Calculations on La₃Te₂S [P3̄m1, #164] (under 2 GPa) with HISS yield a V/N of 30 Å³/atom. With r2SCAN+SOC, we obtain for ZrAgIn [P63/mmc] a V/N of 20 Å³/atom. Calculations on Ga₂S₂Te [I4₁md, #109] with MS1 yield a V/N of 27 Å³/atom. With GGA-PBEsol, we obtain for AgGaSe₂ [C2, #5] a V/N of 24 Å³/atom. As measured, AgGaSe2 (I-42d) has a volume of 24.26 Å³/atom (diffraction).